DFT results

Q: What does r2SCAN give for Ag<sub>3</sub>Au<sub>2</sub>Pt [C2]?
A: The density of states within about 0.4 eV of the Fermi energy is 0.290 states/eV per atom and the mixing energy relative to Ag<sub>2</sub>Au and Pt<sub>2</sub>Au in the C2/c structure is -24.29 meV per atom.

Task: estimate the AM05 result for LaLi<sub>4</sub>Rb [P6/mmm].
Answer: density of states within about 0.2 eV of the Fermi energy 0.829 states/eV per atom

Q: What does r2SCAN give for the Ni<sub>2</sub>Pd(11-20) surface [P-3m1] (6.6-Å-thick slab)?
A: The work function φ is 4.53 eV.

Q: What does LDA give for the CoNiSi<sub>2</sub>(110) surface [Pmm2] (8.7-Å-thick slab)?
A: The work function φ is 5.09 eV.

Q: What does GFN1-xTB (tight binding) give for a neutral C-on-Ge antisite (next to 4 C) in CGeSi [P3m1] (supercell size: 24 atoms)?
A: The density of states within about 0.4 eV of the Fermi energy is 0.229 states/eV per atom.

Q: What does r2SCAN give for the AsGaIn<sub>2</sub>Sb<sub>2</sub>(010) surface [Imm2] (11.4-Å-thick slab) (remark: doubtful)?
A: The density of states within about 0.2 eV of the Fermi energy is 0.414 states/eV per atom.

Q: What does PET-OMat-S+D3(BJ) (machine-learned potential) give for a two-dimensional crystal of MoS<sub>3</sub>Se<sub>3</sub>W<sub>2</sub> (remark: doubtful: the cell and its end members may not have kept one structure)?
A: The alloy formation energy referenced to the corresponding WSSe and MoSSe sheets is 0.633 meV per atom.

Task: estimate the LDA result for the In<sub>2</sub>O<sub>3</sub>(100) surface [C2/m] (6.4-Å-thick slab).
Answer: conduction band minimum below the vacuum level 5.87 eV
In the lab, In2O3 (Ia-3) shows an electron affinity of 4.5 eV.

Q: What does PBEsol give for the CuNi(11-20) surface [P-6m2] (7.4-Å-thick slab)?
A: The magnetization M is 0.19 Bohr magnetons per atom.

Task: estimate the LDA result for a two-dimensional crystal of AlTe<sub>4</sub>V [P2/m] (thickness 1 layer) (remark: doubtful).
Answer: magnetization M 0.20 Bohr magnetons per atom

Task: estimate the mBJ result for BiNa<sub>2</sub>O<sub>6</sub>Sb [R3] (remark: doubtful).
Answer: orientationally averaged effective hole mass (harmonic average) 5.990 m_e

Q: What does LDA give for Se substituting for Cl in a sheet of AlCl3 (aluminium trichloride) (in-plane strain ε_xx = ε_yy = +1%, 16.7% Se)?
A: The theoretical width of the largest electronic gap close to E<sub>F</sub> is 3.791 eV and the theoretical energy separation between the highest filled and lowest empty states is 0.343 eV.

Q: What does PBEsol give for Pb substituting for In in InBr [Cmcm] (1 in 12)?
A: The substitution energy E<sub>sub</sub> is 0.69 eV.

Q: What does HSE06 give for a neutral Te-on-Mo antisite (site 4 of 4) in Mo<sub>4</sub>Se<sub>7</sub>Te [P3m1] (supercell size: 48 atoms) (remark: doubtful)?
A: The total magnetization of the cell is 0.500 μ_B and the highest spin magnetic moment among all atomic sites is 0.227 μ_B.

Task: estimate the PBE+D3 result for a two-dimensional crystal of GeSb<sub>4</sub>SnTe<sub>8</sub> [Cm] (thickness 1 layer) (remark: doubtful: it includes the strain energy of another functional's geometry).
Answer: formation energy from the elements -0.09 eV atom⁻¹

Q: What does PBE+D3(BJ) give for Br<sub>2</sub>Cl<sub>2</sub>Ti [C2]?
A: The formation energy from the elements is -1.52 eV atom⁻¹.

Task: estimate the PW91 result for a two-dimensional crystal of MoSeTe<sub>3</sub>W [C2/m] (thickness of 2 layers).
Answer: orientationally averaged effective hole mass (harmonic average) 1.811 m_e

Q: What does PBE give for the neutral N self-interstitial in rock-salt GaN [Fm-3m] (supercell size: 32 atoms) (remark: doubtful: the moment doesn't fit the electron count, so bands are partly filled on this k-mesh)?
A: The theoretical energy separation between the highest filled and lowest empty states is 0.000 eV and the theoretical width of the largest electronic gap close to E<sub>F</sub> is 0.206 eV.
Measurements on undoped GaN (2H, P63mc) find a band gap of 3.39 eV (direct).

Task: estimate the WC result for the 2H-AlP(11-20) surface (9.7-Å-thick slab).
Answer: ionization potential (IP) 5.80 eV

Q: What does PW91 give for the K<sub>3</sub>P(0001) surface [P6<sub>3</sub>/mmc] (10.1-Å-thick slab)?
A: The theoretical min. direct gap is 0.390 eV.

Q: What does PBEsol give for the C<sub>2</sub>N<sub>5</sub>Ti<sub>7</sub>(100) surface [C2/m] (9.4-Å-thick slab)?
A: The theoretical energy gap is 0.00 eV.

Q: What does PBE give for Al5PAs4 [R3m]?
A: The cell length a is 4.020 Å, the unit-cell edge length c is 49.25 Å, the ρ<sub>calc</sub> is 3.364 g/cc, the average nearest-neighbor distance ⟨d<sub>NN</sub>⟩ is 2.450 Å and the minimum interatomic distance is 2.388 Å.

Task: estimate the PBE result for Hf<sub>2</sub>KO<sub>6</sub>Sc [Pmm2] (remark: doubtful).
Answer: average nearest-neighbor distance ⟨d<sub>NN</sub>⟩ 2.077 Å and lattice constant b 7.905 Å

Task: estimate the PBE result for the AlInP<sub>2</sub>(100) surface [Pmn2<sub>1</sub>] (6.0-Å-thick slab).
Answer: theoretical energy gap 1.23 eV
Experiment gives Al0.5In0.5P (alloy, F-43m) a smallest direct gap of 2.69 eV (film, 5 K).

Task: estimate the PBE+D3(BJ) result for a two-dimensional crystal of 3R-MoS<sub>2</sub> (thickness 1 layer).
Answer: electron effective mass m* 0.48 m_e

Q: What does LDA give for N at the O position (next to 2 Zr) in O<sub>6</sub>Pb<sub>2</sub>TiZr [Amm2] (dopant: N, 16.7%)?
A: The total magnetization of the cell is 0.927 μ_B and the highest spin magnetic moment among all atomic sites is 0.600 μ_B.

Q: What does PET-MAD-S 1.6 (machine-learned potential) give for Mo<sub>4</sub>W<sub>3</sub> [C2/m]?
A: The formation energy from the elements is -0.01 eV atom⁻¹.

Task: estimate the rev-vdW-DF2 result for a neutral Mg vacancy defect (site 2 of 2) in H<sub>4</sub>Mg<sub>3</sub>O<sub>5</sub> [P-3m1] (48-atom supercell, elemental reference states).
Answer: formation energy 9.76 eV

Q: What does PBEsol give for the AlAs<sub>2</sub>Ga<sub>2</sub>P(100) surface [I-4m2] (4.0-Å-thick slab)?
A: The conduction band minimum below the vacuum level is 3.81 eV.

Q: What does PBEsol+D3 give for a neutral Zn-on-Si antisite in O<sub>3</sub>SiZn [R32] (supercell size: 40 atoms) (remark: doubtful: the moment doesn't fit the electron count, so bands are partly filled on this k-mesh)?
A: The total magnetization of the cell is 1.662 μ_B and the highest spin magnetic moment among all atomic sites is 0.194 μ_B.

Q: What does MACE-MPA-0+D3(BJ) (machine-learned potential) give for Hg<sub>2</sub>O<sub>4</sub>Si [Fddd]?
A: The volume is 14.6 Å³ per atom.

Q: What does MACE-MPA-0+D3(BJ) (machine-learned potential) give for the (100) surface of rutile HfO2 [P42/mnm] (12.0 Å film)?
A: The E<sub>surf</sub> is 1.46 J/m2.